Relaxed structures from a DFT study of Re on In's site in ZnInGaO4 (R3m); ordered model

They can include metastable forms, forms that only their symmetry keeps from distorting, and reference structures, such as a clean host or a free molecule. Many lattices were held, and may come from another functional.

A supercell with the defect (9 Ga, 8 In, 36 O, 1 Re and 9 Zn atoms, charge +1, net moment 3 μB), relaxed in r2SCAN:
63
Lattice="-4.9757 -8.6182 0 -9.9514 0 0 3.3171 -3.8303 -8.603" pbc="T T T"
Zn -1.674 -6.71 -8.601
O -1.669 -10.513 -8.074
O -0.001 -7.659 -8.053
O -4.965 -4.804 -8.074
O -1.66 -4.787 -8.053
O 1.649 -4.791 -8.059
O -8.296 -10.533 -8.043
O -4.963 -10.526 -8.04
O -6.623 -7.65 -8.04
O -3.329 -7.665 -8.027
O -6.632 -3.829 -6.162
Ga -11.612 -10.546 -6.099
Ga -8.3 -10.537 -6.069
Ga -4.97 -10.536 -6.065
O -9.97 -9.584 -6.057
O -6.636 -9.577 -6.071
Ga -9.957 -7.659 -6.08
Ga -6.633 -7.654 -6.065
Ga -3.317 -7.66 -6.066
O -8.296 -6.689 -6.054
O -1.661 -6.704 -6.099
Ga -8.282 -4.781 -6.095
Ga -4.988 -4.783 -6.099
Ga -1.66 -4.793 -6.081
O -3.333 -3.842 -6.057
O 0.01 -3.84 -6.054
O -3.301 -9.585 -6.039
O -4.976 -6.685 -6.038
O -9.959 -7.657 -4.122
O -6.637 -7.65 -4.097
O -3.311 -7.657 -4.115
O -1.659 -4.796 -4.122
O -8.182 -4.722 -4.085
O -5.087 -4.718 -4.084
O -6.631 -2.046 -4.084
O -3.327 -1.92 -4.1
O 0.007 -1.922 -4.097
In -13.27 -9.571 -3.058
In -9.95 -9.57 -3.058
In -8.301 -6.707 -3.058
In -4.972 -6.706 -3.058
In -9.96 -3.835 -3.059
In -3.311 -3.831 -3.058
In -6.634 -9.575 -3.032
In -11.609 -6.702 -3.042
Re -6.633 -3.829 -3.042
O -11.608 -8.636 -2.005
O -8.298 -8.613 -1.983
O -4.97 -8.615 -1.984
O -9.935 -5.735 -1.991
O -3.331 -5.735 -2.004
O -6.639 -5.618 -2.025
O -8.186 -2.94 -2.026
O -5.085 -2.936 -2.017
O -1.657 -2.879 -1.983
Zn -11.608 -8.616 -0.024
Zn -8.294 -8.613 -0.01
Zn -4.976 -8.616 -0.008
Zn -9.947 -5.741 -0.002
Zn -6.638 -5.728 -0.021
Zn -3.317 -5.741 -0.024
Zn -8.281 -2.882 -0.021
Zn -1.656 -2.872 -0.009

A supercell with the defect (25 Ga, 24 In, 100 O, 1 Re and 25 Zn atoms, charge +1, net moment 3 μB), relaxed in r2SCAN:
175
Lattice="-8.2929 -4.7879 8.603 0 9.5758 8.603 -8.2929 4.7879 -8.603" pbc="T T T"
Ga -9.937 3.839 -6.097
Ga -6.648 3.839 -6.097
O -8.293 4.788 -6.144
Ga -8.293 6.687 -6.097
O -9.838 3.896 -4.077
O -6.748 3.896 -4.077
O -8.293 6.572 -4.077
In -13.273 1.913 -3.057
In -9.958 1.909 -3.053
In -6.628 1.909 -3.053
In -3.313 1.913 -3.057
In -11.618 4.785 -3.053
In -4.968 4.785 -3.053
In -9.953 7.669 -3.053
In -6.632 7.669 -3.053
In -8.293 10.538 -3.057
Re -8.293 4.788 -3.035
O -11.596 2.881 -1.997
O -4.99 2.881 -1.997
O -8.293 3 -2.018
O -9.841 5.681 -2.018
O -6.745 5.681 -2.018
O -8.293 8.602 -1.998
Zn -11.616 2.869 -0.011
Zn -8.293 2.887 -0.002
Zn -4.969 2.869 -0.011
Zn -9.939 5.738 -0.002
Zn -6.647 5.738 -0.002
Zn -8.293 8.626 -0.011
O -9.947 1.925 0.544
O -6.639 1.925 0.544
O -11.599 4.787 0.544
O -4.986 4.787 0.544
O -9.945 7.652 0.544
O -6.64 7.652 0.544
O -13.277 1.91 0.567
O -3.308 1.91 0.567
O -8.293 4.788 0.567
O -8.293 10.544 0.567
Ga -11.615 -0.958 2.526
Ga -8.293 -0.955 2.525
Ga -4.971 -0.958 2.526
O -9.957 0.004 2.505
O -6.629 0.004 2.505
Ga -13.279 1.909 2.537
Ga -9.953 1.917 2.528
Ga -6.632 1.917 2.528
Ga -3.307 1.909 2.537
O -11.62 2.867 2.512
O -8.293 2.871 2.513
O -4.965 2.867 2.512
Ga -14.93 4.784 2.526
Ga -11.61 4.785 2.528
Ga -8.293 4.788 2.542
Ga -4.976 4.786 2.528
Ga -1.656 4.784 2.526
O -13.268 5.739 2.505
O -9.953 5.746 2.513
O -6.633 5.747 2.513
O -3.317 5.739 2.506
Ga -13.266 7.66 2.525
Ga -9.949 7.662 2.528
Ga -6.636 7.662 2.528
Ga -3.319 7.66 2.526
O -11.604 8.621 2.505
O -8.293 8.63 2.513
O -4.981 8.621 2.506
Ga -11.608 10.538 2.526
Ga -8.293 10.545 2.537
Ga -4.978 10.538 2.526
O -13.291 -0.01 2.559
O -3.295 -0.01 2.559
O -14.947 2.859 2.559
O -1.638 2.859 2.559
O -9.949 11.516 2.559
O -6.636 11.516 2.559
O -11.615 -0.958 4.481
O -8.293 -0.952 4.478
O -4.971 -0.958 4.481
O -13.28 1.908 4.503
O -9.956 1.915 4.485
O -6.63 1.915 4.485
O -3.305 1.908 4.503
O -14.93 4.784 4.481
O -11.612 4.784 4.485
O -8.293 4.788 4.489
O -4.974 4.784 4.485
O -1.656 4.784 4.481
O -13.264 7.658 4.478
O -9.949 7.664 4.485
O -6.637 7.664 4.485
O -3.321 7.658 4.478
O -11.608 10.538 4.481
O -8.293 10.547 4.503
O -4.978 10.538 4.481
In -8.293 -2.873 5.543
In -14.927 8.618 5.543
In -1.659 8.618 5.543
In -9.951 0.002 5.556
In -6.635 0.002 5.556
In -11.606 2.875 5.567
In -8.293 2.872 5.562
In -4.979 2.875 5.567
In -13.266 5.745 5.556
In -9.952 5.746 5.562
In -6.634 5.746 5.562
In -3.319 5.745 5.556
In -11.608 8.616 5.556
In -8.293 8.614 5.567
In -4.977 8.616 5.556
O -9.955 -1.916 6.609
O -6.631 -1.916 6.609
O -11.624 0.954 6.624
O -8.293 0.954 6.623
O -4.962 0.954 6.624
O -13.279 3.82 6.624
O -9.952 3.83 6.623
O -6.634 3.83 6.623
O -3.307 3.82 6.624
O -14.929 6.7 6.609
O -11.613 6.705 6.623
O -8.293 6.703 6.623
O -4.973 6.705 6.623
O -1.656 6.7 6.609
O -13.267 9.579 6.609
O -9.948 9.589 6.624
O -6.638 9.589 6.624
O -3.319 9.579 6.609
Zn -9.951 -1.919 8.575
Zn -6.635 -1.919 8.575
Zn -11.608 0.955 8.601
Zn -8.293 0.951 8.597
Zn -4.978 0.955 8.601
Zn -13.269 3.834 8.601
Zn -9.951 3.831 8.597
Zn -6.635 3.831 8.597
Zn -3.316 3.833 8.601
Zn -14.93 6.705 8.575
Zn -11.615 6.706 8.597
Zn -8.293 6.703 8.597
Zn -4.97 6.706 8.597
Zn -1.655 6.705 8.575
Zn -13.272 9.577 8.575
Zn -9.954 9.575 8.601
Zn -6.631 9.575 8.601
Zn -3.314 9.577 8.575
O -8.293 -2.868 9.146
O -14.923 8.616 9.146
O -1.663 8.616 9.146
O -9.953 -0.016 9.163
O -6.633 -0.016 9.163
O -11.613 2.871 9.158
O -8.293 2.867 9.156
O -4.972 2.871 9.158
O -9.956 5.748 9.156
O -6.629 5.748 9.156
O -13.284 5.752 9.163
O -3.302 5.752 9.163
O -11.623 8.628 9.163
O -8.293 8.622 9.158
O -4.962 8.628 9.163
O -8.293 0.954 11.112
Ga -8.293 2.873 11.125
O -9.953 3.829 11.111
O -6.632 3.829 11.111
Ga -9.951 5.746 11.125
Ga -6.634 5.746 11.125
O -11.613 6.705 11.113
O -8.293 6.705 11.111
O -4.973 6.705 11.112
O -8.293 2.872 13.078
O -9.952 5.746 13.078
O -6.634 5.746 13.078
O -8.293 4.788 15.21
Zn -8.293 4.788 17.178

A supercell with the defect (9 Ga, 8 In, 36 O, 1 Re and 9 Zn atoms, charge +1, net moment 3 μB), relaxed in HSE06:
63
Lattice="-4.9688 -8.6062 0 -9.9376 0 0 3.3125 -3.825 -8.6122" pbc="T T T"
O -1.665 -10.5 -8.078
O -0.001 -7.649 -8.053
O -4.958 -4.796 -8.078
O -1.657 -4.781 -8.053
O 1.649 -4.785 -8.063
O -8.283 -10.519 -8.044
O -4.957 -10.512 -8.041
O -3.322 -7.654 -8.026
O -6.614 -7.641 -8.041
O -6.622 -3.824 -6.161
Ga -11.595 -10.532 -6.107
Ga -8.288 -10.523 -6.073
Ga -4.962 -10.522 -6.068
O -9.957 -9.572 -6.058
O -6.626 -9.564 -6.068
Ga -9.943 -7.649 -6.084
Ga -6.624 -7.643 -6.068
Ga -3.311 -7.649 -6.068
O -8.284 -6.679 -6.056
O -1.657 -6.695 -6.096
Ga -8.269 -4.774 -6.104
Ga -4.981 -4.776 -6.107
Ga -1.657 -4.787 -6.084
O -3.329 -3.838 -6.058
O 0.012 -3.836 -6.056
O -3.295 -9.574 -6.042
O -4.969 -6.674 -6.041
O -9.942 -7.647 -4.125
O -6.627 -7.639 -4.098
O -3.308 -7.648 -4.119
O -1.656 -4.787 -4.125
O -8.167 -4.715 -4.086
O -5.082 -4.711 -4.084
O -6.621 -2.046 -4.084
O -3.323 -1.919 -4.102
O 0.009 -1.92 -4.099
In -13.25 -9.559 -3.068
In -9.936 -9.558 -3.069
In -11.591 -6.693 -3.056
In -8.288 -6.697 -3.068
In -4.965 -6.695 -3.067
In -9.943 -3.83 -3.068
Re -6.623 -3.824 -3.052
In -3.307 -3.827 -3.068
In -6.624 -9.562 -3.043
O -11.59 -8.623 -2.021
O -8.285 -8.602 -1.999
O -4.962 -8.603 -2.001
O -9.92 -5.728 -2.009
O -3.324 -5.727 -2.021
O -6.628 -5.608 -2.039
O -8.171 -2.937 -2.039
O -5.079 -2.934 -2.032
O -1.654 -2.875 -1.999
Zn -11.59 -8.605 -0.031
Zn -8.282 -8.601 -0.017
Zn -4.968 -8.605 -0.018
Zn -9.933 -5.733 -0.01
Zn -6.629 -5.719 -0.024
Zn -3.311 -5.734 -0.031
Zn -8.268 -2.88 -0.024
Zn -4.984 -2.876 -0.004
Zn -1.653 -2.87 -0.017

A supercell with the defect (9 Ga, 8 In, 36 O, 1 Re and 9 Zn atoms, charge +1, net moment 3 μB), relaxed in PBEsol:
63
Lattice="-4.9748 -8.6167 0 -9.9497 0 0 3.3166 -3.8296 -8.5971" pbc="T T T"
O -1.669 -10.51 -8.075
O -0.001 -7.658 -8.052
O -4.962 -4.805 -8.075
O -1.659 -4.787 -8.052
O 1.648 -4.791 -8.059
O -8.294 -10.532 -8.04
O -4.96 -10.525 -8.038
O -3.329 -7.664 -8.023
O -6.621 -7.647 -8.038
O -6.63 -3.829 -6.17
Ga -11.609 -10.545 -6.098
Ga -8.297 -10.536 -6.067
Ga -4.967 -10.534 -6.062
O -9.969 -9.583 -6.052
O -6.633 -9.575 -6.072
Ga -9.955 -7.657 -6.079
Ga -6.631 -7.652 -6.061
Ga -3.315 -7.659 -6.062
O -1.66 -6.704 -6.1
Ga -8.279 -4.78 -6.094
Ga -4.986 -4.782 -6.099
Ga -1.659 -4.794 -6.079
O -3.333 -3.843 -6.052
O -3.298 -9.585 -6.031
O -8.294 -6.687 -6.048
O -4.974 -6.682 -6.029
O 0.012 -3.84 -6.049
O -9.957 -7.655 -4.119
O -6.635 -7.651 -4.092
O -3.308 -7.655 -4.112
O -1.658 -4.797 -4.119
O -8.168 -4.716 -4.078
O -5.097 -4.711 -4.077
O -6.629 -2.059 -4.078
O -3.324 -1.919 -4.098
O 0.006 -1.921 -4.093
In -13.266 -9.57 -3.058
In -9.948 -9.569 -3.058
In -8.299 -6.705 -3.057
In -4.971 -6.704 -3.057
In -9.957 -3.835 -3.057
In -3.31 -3.831 -3.058
In -6.632 -9.574 -3.027
In -11.606 -6.701 -3.039
Re -6.631 -3.829 -3.041
O -11.605 -8.635 -2.004
O -8.297 -8.612 -1.982
O -4.969 -8.614 -1.982
O -9.933 -5.736 -1.988
O -3.33 -5.734 -2.003
O -6.638 -5.605 -2.027
O -8.174 -2.947 -2.028
O -5.094 -2.943 -2.02
O -1.657 -2.879 -1.982
Zn -11.605 -8.615 -0.026
Zn -8.292 -8.611 -0.012
Zn -4.974 -8.615 -0.009
Zn -9.944 -5.739 -0.001
Zn -6.637 -5.725 -0.026
Zn -3.315 -5.74 -0.026
Zn -8.278 -2.883 -0.026
Zn -4.991 -2.88 -0.003
Zn -1.655 -2.873 -0.012
